GW (G0W0@HSE06) predicts that Cl6In2NaY (R3) (in the unit cell of NaScIn2Cl6) has a computed smallest direct gap of 5.737 eV.

DD-RSH-CAM gives Li2SiF6 (P-31m) a computed smallest direct gap of 16.21 eV.

DD-r2SCANH gives K2Se4TaTl (I-42m) (in the unit cell of Rb2TlTaSe4) a computed smallest direct gap of 3.795 eV.

RS-DDH predicts that 2H-tin disulfide (P-3m1) (sheared by +1.5% between the [1-100] and [0001] axes) has a computed smallest direct gap of 2.767 eV. Measurements on unstrained SnS2 (P-3m1) find a smallest direct gap of 2.88 eV (optical measurement).

r2SCAN+D3(BJ)-ATM predicts that AuGaSTe (I212121) (in the unit cell of AgGaSTe) (remark: doubtful: the gap is so narrow that the bands may be crossed or inverted) has a computed smallest direct gap of 0.035 eV.

r2SCAN predicts that CaFHO (R3m) (biaxial ε_∥ = +1.6%, (0001) plane) has a computed smallest direct gap of 5.432 eV.

HSE06 predicts that CdCN2 (cadmium cyanamide) (R-3m) (biaxial ε_∥ = -1.5%, (11-20) plane) has a computed smallest direct gap of 3.683 eV.

WC gives SiGe (P4322) (+2.4% uniaxial strain along [001], other dimensions held) a computed smallest direct gap of 0.499 eV.

MS1 gives chalcopyrite magnesium germanium arsenide a computed smallest direct gap of 1.162 eV.

r2SCAN gives As3Be2PSn2 (C2) (biaxial ε_∥ = -1.5%, (001) plane) a computed smallest direct gap of 1.110 eV.

PBEsol gives Ba2CdF6 (P-3m1) (on the lattice of Ba2MgF6) a computed smallest direct gap of 5.436 eV.

r2SCAN+D3(BJ) predicts that zircon-type LuVO4 (I41/amd) (+2% uniaxial strain along [110]) has a computed smallest direct gap of 3.317 eV. Experiment gives LuVO4 (I41/amd) an optical gap of 3.76 eV (at an unstated temperature, by optical absorption, on a single crystal).